According to r2SCAN-L, bismuth oxytelluride [I4/mmm] (+3% shear strain between [100] and [001]) has a strain energy Es of 1.260 meV per atom and a shear stress of 0.703 GPa.
According to HSE06, aluminum tantalate [P1] has a theoretical minimum direct band gap of 4.586 eV.
At the r2SCAN+D3(BJ) level, C6H10Te6 [C2] (at 6 GPa) shows a ρ_calc of 4.977 g/cm³, a mean nearest-neighbor separation of 1.412 Å and an average distance from the Te site to its first coordination shell of 2.008 Å.
At the r²SCAN level, AuInGeSe2S2 [C2] (-1.6% uniaxial strain along [100]) shows a mean atomic volume of 24 Å^3/atom.
According to PET-OMAD-S+D3(BJ) (machine-learned potential), YScAlN3 [Imm2] has a lowest zone-center optical phonon frequency (negative if imaginary) of -200.4 cm⁻¹.
At the r²SCAN level, Hg4Mg2SeTe5 [Cm] shows an average electron effective mass of 0.04 m0.
At the rSCAN level, PtS [P63mc] shows a mean density of states in a window of roughly ±0.2 eV centred on EF of 0.749 states/eV per atom and a ⟨vF⟩ of 4.393 10⁵ m/s.
At the HSE06 level, Ir5CuAl4 [P4/mmm] (-1% biaxial strain in the (001) plane) shows a theoretical Eg of 0.0 eV.
At the HSE06 level, V2AgO6 [P-1] (at 8 GPa) (remark: doubtful: the run may have ended in a false, metastable or unconverged electronic or spin state) shows a theoretical Eg of 0.0 eV.
According to LAK, a nanosheet of B2NSb (+0.75% biaxial strain in its plane) has an ionization potential of 4.6 eV.
According to PET-OMat-S (machine-learned potential), Sr2CrTaO6 [P4/mbm] (remark: not the ground state) has a bulk modulus B0 of 148 GPa.
According to r²SCAN, CoPtNiSi3 [Pmm2] (+0.5% biaxial strain in the (100) plane) has a mean atomic volume of 14 Å^3/atom.
At the PBEsol+DMFT level, Ca2Rh3Zn [R-3m] shows a theoretical Eg of 0.0 eV.
According to PBEsol, Au2Zn3Ga3 [R32] has a mean atomic volume of 16 Å^3/atom.
At the MACE-MPA-0 (machine-learned potential) level, Bi2RuAlO6 [R-3] (+0.5% biaxial strain in the (0001) plane) shows a strain energy Es of 0.537 meV per atom and a mean in-plane stress (negative in compression) of 1.407 GPa.
At the RPA@r2SCAN level, Cd2SnS3 [P-3m1] (remark: doubtful: it includes the strain energy of another functional's geometry) shows a ΔHf of -0.7 eV atom⁻¹.
At the PBEsol level, ordered LuSc1.5Ga0.5N3 [Pm] shows a ΔHf of -1.7 eV atom⁻¹.
At the r²SCAN level, BaYCuTe3 [Cmcm] shows a threshold energy for strong absorption (10 per micrometer) of 2.462 eV, a R(589 nm) of 29.65 %, a refractive index at 589 nm of 3.386, an optical extinction coefficient at a wavelength of 589 nm of 0.119, a refractive index at 193 nm of 1.750 and an optical extinction coefficient at a wavelength of 193 nm of 2.108.
At the r²SCAN level, Ba4RhAu [C2/m] shows a mean atomic volume of 47 Å^3/atom.
At the r²SCAN level, Ti3Ru4Ge4 [Immm] shows a mean atomic volume of 15 Å^3/atom.
At the vdW-DF2 level, Sc2FeRu3C2P2 [Cm] (-1.6% biaxial strain in the (100) plane) shows a mean density of states in a window of roughly ±0.2 eV centred on EF of 0.426 states/eV per atom.
At the PET-OMat-S (machine-learned potential) level, PbCd2HgSe4 [Ama2] shows a mean atomic volume of 33 Å^3/atom.
At the evGW@r2SCAN level, ordered Mg0.5Zn0.5O [R3m] shows a theoretical minimum direct band gap of 4.357 eV. As measured, Mg0.5Zn0.5O (alloy, P63mc) has a band gap of 4.5 eV (film).
According to LDA, TiRuAl2 [F-43m] (+1.5% biaxial strain in the (111) plane) has a theoretical minimum direct band gap of 0.401 eV.
At the HSE12s level, Sc2MnCdC [P4/mmm] shows a theoretical Eg of 0.0 eV.
At the MS1 level, Ni3Sb [P63/mmc] (at 10 GPa) shows a mean density of states in a window of roughly ±0.2 eV centred on EF of 0.675 states/eV per atom.
According to PBEsol+DMFT, HfRuI6 [P-31m] has a highest long-lived on-site d-electron moment in the paramagnetic (PM) phase of 0.000 μ_B and a maximum equal-time d-shell moment of 1.203 μ_B.
According to r²SCAN, LuAu2 [P6/mmm] (+2.4% uniaxial strain along [0001]) has a mean strain normal to the load axis of -0.350 %.
At the r²SCAN level, Nb8Mn [Fmmm] (at 4 GPa) shows a mean atomic volume of 17 Å^3/atom.
At the SevenNet-0 (machine-learned potential) level, CoRhPtNi [Pmmm] shows a ΔHf of -0.1 eV atom⁻¹.
According to PET-OMat-S (machine-learned potential), SrMnNiGe2 [F222] (F222 order) has a Voigt–Reuss–Hill shear modulus of 35.17 GPa, a polycrystalline Young's modulus (Hill) of 83.10 GPa, a highest zone-center phonon frequency of the computed cell of 251.5 cm⁻¹, a relative energy vs. I-4m2 ordering of 18.00 meV per atom, a VRH Poisson's ratio of 0.181 and a longitudinal acoustic velocity (polycrystalline average) of 3.826 km/s.
At the BEEF-vdW level, TaMo4S6Se4 [P3m1] shows a mean density of states in a window of roughly ±0.4 eV centred on EF of 0.504 states/eV per atom.